Calculated properties

With PBE, we obtain for PN2 [Pa-3] a net spin moment of 0.0 μB per atom.
With r2SCAN, we obtain for RbInH2 [Pmma] a volume of 23 Å^3/atom.
With r2SCAN, we obtain for monoclinic AgCoF5 [C2/c] a largest altermagnetic band splitting of 0.10 eV, an average altermagnetic spin splitting of 0.013 eV and an E(lowest non-altermagnetic order) − E(lowest altermagnetic order) of 8.0 meV per magnetic atom.
Calculations on monoclinic TaNbO3F4 [P2_1] with r2SCAN+rVV10 yield a volume of 13 Å^3/atom.
Calculations on trigonal silver ferricyanide (Ag3Fe(CN)6) [P-31m] with r2SCAN yield a volume of 18 Å^3/atom.
Calculations on monoclinic NaCr5Te6Se2 [C2/m] with r2SCAN yield an E_f of -0.6 eV/atom.
Calculations on orthorhombic Sr3Fe3O8 [Pmmm] with r2SCAN yield a net spin moment of 0.0 μB per atom.
Calculations on orthorhombic barium ferrate (BaFeO4) [Pnma] with r2SCANh yield an E_f of -1.8 eV/atom.
With PBE, we obtain for hexagonal lead fluoride (PbF2) [P-62m] a volume of 16 Å^3/atom. In experiments on PbF2 (Fm-3m), the volume is 17.46 Å³/atom (diffraction).
With r2SCAN, we obtain for orthorhombic AgNiF3 [Cmcm] a volume of 12 Å^3/atom.
With HSE06, we obtain for Mo2O5 [P-1] a theoretical E_gap of 1.7 eV.
Calculations on tetragonal Pd2InBi2 [I4/mmm] with r2SCAN yield an E_f of -0.3 eV/atom.
Calculations on tetradymite-type Bi2Te2Se with HSE06 yield a theoretical E_gap of 0.8 eV. When Bi2Te2Se (R-3m) is measured, the band gap is 0.26 eV (tetradymite, rhombohedral, powder, 300 K, diffuse reflectance FT-IR).
Calculations on triclinic TiVBr6 [P1] with r2SCAN+U+rVV10 yield an E_f of -1.2 eV/atom.
Calculations on rhombohedral Ba4Co2Ga2O11 [R-3m] with r2SCAN+U yield a volume of 14 Å^3/atom.
With r2SCAN, we obtain for GdTiVN4 [Amm2] a volume of 11 Å^3/atom.
With DD-r2SCANH with spin-orbit coupling, we obtain for RaThBr6 [R-3] a lowest direct band-to-band transition energy minus band gap in DD-r2SCANH of 0.14 eV.
With r2SCAN+rVV10, we obtain for orthorhombic NaCuZrS3 [Cmcm] a S release energy relative to solid S of 1.17 eV per S atom and a weight loss as sulfur in the first decomposition step of 3.5 %.
Calculations on tetragonal RhPdAg2Cd4 [P4mm] with r2SCAN+rVV10 yield a volume of 17 Å^3/atom.
With r2SCAN, we obtain for monoclinic Sc2Te4O11 [C2/c] a bulk elastic modulus of 65 GPa.
Calculations on rhombohedral Sr2InTaO6 [R-3] with r2SCAN yield a net spin moment of 0.0 μB per atom.
With PBE, we obtain for BaTi2As2O [P4/mmm] a volume of 20 Å^3/atom.
With r2SCAN, we obtain for EuTa4C4N [R3m] a shear modulus of 184 GPa and a Young's modulus of 449 GPa.
With r2SCAN+U, we obtain for tetragonal dibarium ferrite (Ba2Fe2O5) [P4/mmm] a maximum magnetic moment on an individual atom of 3.72 μB, a magnetic polarization J of 0.00 T and an energetic preference for ferromagnetism over the lowest-lying alternative ordering of -286.9 meV per magnetic atom. In experiments on BaFeO2.5 (monoclinic vacancy-ordered perovskite, P21/c), the ordered moment is 4.2 μB (for Fe, 300 K, neutron powder diffraction).